First-principles data

WTaN2 in Imm2, orthorhombic | BEEF-vdW | formation energy -0.54 eV/atom
CuAg2RuO4 in P2/m, monoclinic | MACE-MPA-0 (machine-learned potential) (remark: without LO-TO splitting) | highest zone-center phonon 552 cm-1
4H-SnS2, pressure: 8 GPa | TASK | calculated smallest direct gap 2.110 eV [lab value: SnS2 (CdI2 type, P-3m1) at ambient pressure: smallest direct gap = 2.88 eV (single crystal, forbidden direct transitions, optical absorption)]
NiTi2 in I4/mcm, tetragonal | HSE | formation energy -0.21 eV/atom [lab value: NiTi2 (Fd-3m): formation enthalpy = -75.8 kJ/mol (give or take 0.018, by solution calorimetry)]